Calculated properties

We ran r2SCANh on InTe [Fm-3m] and found that its mean atomic volume is 30 Å^3/atom. Experiment gives it a volume of 29.22 Å³/atom (diffraction). When rock-salt potassium bromide is calculated with B3LYP, the theoretical minimum direct band gap is 5.72 eV. In experiments on KBr (Fm-3m), the band gap is 7.4 eV. When paramelaconite (Cu4O3) is calculated with PBE+D3, the spin magnetic moment μ_S on the copper atom is 0.42 μ_B. When Cu4O3 (I41/amd) is measured, the ordered moment is 0.46 μB (for Cu, on Cu²⁺, the only magnetic site, by neutron diffraction, on a natural single crystal). When FeB-type YPt [Pnma, orthorhombic] is calculated with PET-OMat (a learned potential that was trained on PBE), at its own relaxed structure and not DFT's, the enthalpy of formation is -1.3 eV per atom. Measurements on it find a formation enthalpy of -208 kJ/mol (powder, direct synthesis calorimetry at 1473 K). We ran revTPSS on AgNbO3 [Pbcm] and found that its enthalpy of formation is -1.8 eV per atom. We ran revPBE+D3 on 1T-titanium disulfide [P-3m1, trigonal] and found that its enthalpy of formation is -1.4 eV per atom. Experimentally, it has a formation enthalpy of -426.9 kJ/mol, or -1.475 eV/atom (powder, combustion calorimetry). We ran HSE06 with spin-orbit coupling on ilmenite sodium bismuthate [R-3, rhombohedral] (based on the r2SCAN crystal structure) and found that its theoretical minimum direct band gap is 2.75 eV. When α-Ta5Si3 [I4/mcm] is calculated with PET-OMat (a learned potential that was trained on PBE), at its own relaxed structure and not DFT's, the mean atomic volume is 16 Å^3/atom. As measured, Ta5Si3 (I4/mcm) has a volume of 15.44 Å³/atom (diffraction).